DFT results

GGA-PBE run on VWN2 (P-6m2) (remark: without LO-TO splitting) finished: highest phonon wavenumber at q = 0 (without LO–TO splitting) = 617 cm^-1
GGA-PBE run on ordered Ga0.2Al0.8N (C2/m) (remark: without LO-TO splitting) finished: highest phonon wavenumber at q = 0 (without LO–TO splitting) = 722 cm^-1
PET-MAD-S 1.6 (machine-learned potential) run on Ge3Si2C (Imm2) (remark: without LO-TO splitting) finished: highest phonon wavenumber at q = 0 (without LO–TO splitting) = 582 cm^-1
DFT-LDA run on AgCu3O2 (Cmce) (remark: without LO-TO splitting) finished: highest phonon wavenumber at q = 0 (without LO–TO splitting) = 691 cm^-1
MEAM (force field) run on CoPt (C2/m) (remark: without LO-TO splitting) finished: highest phonon wavenumber at q = 0 (without LO–TO splitting) = 228 cm^-1
MACE-MPA-0 (machine-learned potential) run on PdNiSi2 (P21/m) (remark: without LO-TO splitting) finished: highest phonon wavenumber at q = 0 (without LO–TO splitting) = 352 cm^-1
r²SCAN run on TiNb3C2N2 (P-6m2) (remark: without LO-TO splitting) finished: highest phonon wavenumber at q = 0 (without LO–TO splitting) = 721 cm^-1
PET-OMat-S (machine-learned potential) run on MnNbO4 (I-4m2) (remark: doubtful: it relaxed to a cell whose proportions differ from the given one's by over 8%; without LO-TO splitting) finished: highest phonon wavenumber at q = 0 (without LO–TO splitting) = 587 cm^-1
MACE-MPA-0 (machine-learned potential) run on YSc2AlN4 (R3m) (remark: without LO-TO splitting) finished: highest phonon wavenumber at q = 0 (without LO–TO splitting) = 656 cm^-1
PET-OMAD-S (machine-learned potential) run on ordered Hf0.5Ti0.5N (P4/nmm) (remark: without LO-TO splitting) finished: highest phonon wavenumber at q = 0 (without LO–TO splitting) = 625 cm^-1
GGA-PBEsol run on ScIn3C3 (P-6m2) (remark: without LO-TO splitting) finished: highest phonon wavenumber at q = 0 (without LO–TO splitting) = 522 cm^-1
PBE+D4 run on SrCaSbI (P4/mmm) (remark: without LO-TO splitting) finished: highest phonon wavenumber at q = 0 (without LO–TO splitting) = 170 cm^-1
SevenNet-l3i5 (machine-learned potential) run on IrCoGeSi (P21) (remark: without LO-TO splitting) finished: highest phonon wavenumber at q = 0 (without LO–TO splitting) = 415 cm^-1
MACE-MPA-0 (machine-learned potential) run on TiIrO4 (P21/c) (remark: without LO-TO splitting) finished: highest phonon wavenumber at q = 0 (without LO–TO splitting) = 596 cm^-1
DFT-LDA run on ScAlO3 (R3c) (remark: without LO-TO splitting) finished: highest phonon wavenumber at q = 0 (without LO–TO splitting) = 719 cm^-1
GGA-PBE run on MgSiO3 (C2/m) (remark: without LO-TO splitting) finished: highest phonon wavenumber at q = 0 (without LO–TO splitting) = 971 cm^-1 [observed: MgSiO3 (R-3): highest zone-centre phonon = 802 cm⁻¹ (powder, 293 K, Raman spectroscopy)]
PBE+D3(BJ) run on BiSbN2F2 (C2/c) (remark: without LO-TO splitting) finished: highest phonon wavenumber at q = 0 (without LO–TO splitting) = 659 cm^-1
SevenNet-l3i5 (machine-learned potential) run on RuCoSi2 (P21) (remark: without LO-TO splitting) finished: highest phonon wavenumber at q = 0 (without LO–TO splitting) = 398 cm^-1
PET-OMat-S (machine-learned potential) run on BaSrZnAs2 (P3m1) (remark: without LO-TO splitting) finished: highest phonon wavenumber at q = 0 (without LO–TO splitting) = 179 cm^-1
PET-OMAD-S+D3(BJ) (machine-learned potential) run on MoSeTe (Pmma) (remark: without LO-TO splitting) finished: highest phonon wavenumber at q = 0 (without LO–TO splitting) = 326 cm^-1
GGA-PBEsol run on ordered Sb2Se1.5Te1.5 (C2/m) (remark: without LO-TO splitting) finished: highest phonon wavenumber at q = 0 (without LO–TO splitting) = 185 cm^-1
MACE-MPA-0 (machine-learned potential) run on TiNiGe2 (Pmn21) (remark: without LO-TO splitting) finished: highest phonon wavenumber at q = 0 (without LO–TO splitting) = 246 cm^-1
EAM (force field) run on Fe2CoNi (P4/mmm) (remark: without LO-TO splitting) finished: highest phonon wavenumber at q = 0 (without LO–TO splitting) = 278 cm^-1
rigid-ion Morse (force field) run on perovskite MgGeO3 (Pnma) (remark: without LO-TO splitting) finished: highest phonon wavenumber at q = 0 (without LO–TO splitting) = 914 cm^-1 [observed: MgGeO3 (R-3): highest zone-centre phonon = 719 cm⁻¹ (powder, 293 K, Raman spectroscopy)]
PET-OMat-S+D3(BJ) (machine-learned potential) run on InGa4As4Sb (R3m) (remark: without LO-TO splitting) finished: highest phonon wavenumber at q = 0 (without LO–TO splitting) = 261 cm^-1
PET-OMat-S+D3(BJ) (machine-learned potential) run on Cd2HgCl6 (C2/m) (remark: without LO-TO splitting) finished: highest phonon wavenumber at q = 0 (without LO–TO splitting) = 222 cm^-1
EAM (force field) run on AgCuAl (I4mm) (remark: without LO-TO splitting) finished: highest phonon wavenumber at q = 0 (without LO–TO splitting) = 249 cm^-1
PET-OMAD-S (machine-learned potential) run on GeSi3C3Sn (P3m1) (remark: without LO-TO splitting) finished: highest phonon wavenumber at q = 0 (without LO–TO splitting) = 811 cm^-1
GGA-PBEsol run on FePd (P63/mmc) (remark: without LO-TO splitting) finished: highest phonon wavenumber at q = 0 (without LO–TO splitting) = 249 cm^-1
PET-OMat-S (machine-learned potential) run on In5P3As2 (R3m) (remark: without LO-TO splitting) finished: highest phonon wavenumber at q = 0 (without LO–TO splitting) = 308 cm^-1
GGA-PBE run on ordered Hf0.5Zr0.5N (P4/mmm) (remark: without LO-TO splitting) finished: highest phonon wavenumber at q = 0 (without LO–TO splitting) = 500 cm^-1
PET-OMAD-S+D3(BJ) (machine-learned potential) run on ZrSnS2Se2 (Pm) (remark: without LO-TO splitting) finished: highest phonon wavenumber at q = 0 (without LO–TO splitting) = 320 cm^-1